Calculated properties

rhombohedral BiFeO3 (space group R3c), +1% biaxial strain in the (11-20) plane; r2SCAN; volume: 12.6 Å³/atom [measured: unstrained BiFeO3 (R3c): volume 12.36 Å³/atom (296 K, diffraction)]
MnFePt2Ni4 (space group Pmm2), +0.8% biaxial strain in the (001) plane; r2SCAN; density of states within about 0.2 eV of the Fermi level: 0.480 states/eV per atom; spin polarisation near the Fermi level: -39.88 %; largest spin moment on one atom: 3.729 μB
SiC (space group I-4); r2SCAN; shear modulus (Hill average): 164.5 GPa; Young's modulus (Hill average): 386.6 GPa; elastic constant C11: 385.4 GPa; elastic constant C12: 79.64 GPa; elastic constant C13: 114.8 GPa [measured: SiC (6H, P63mc): Young's modulus 470 GPa (single crystal, 298 K, indentation on basal plane; platelets with minor 4H, indentation elastic recovery); SiC (alpha, P63mc): shear modulus 192 GPa (293 K)]
IrCu5 (space group P4/mmm); PET-OMAD-S (machine-learned potential); volume: 11.9 Å³/atom
PtPdGe2 (space group Pmn21), +0.75% (001) biaxial strain; PBEsol; volume: 16.1 Å³/atom
MoInF6 (space group Fm-3m); r2SCAN; lattice constant a: 8.246 Å; density: 3.847 g/cm³; mean distance to the nearest neighbour: 2.055 Å
Cs2BaSn2Te4 (space group C2/m); HSE06; volume: 43.3 Å³/atom
FeN3O3Br (space group P63mc); DD-r2SCANH; calculated band gap: 4.08 eV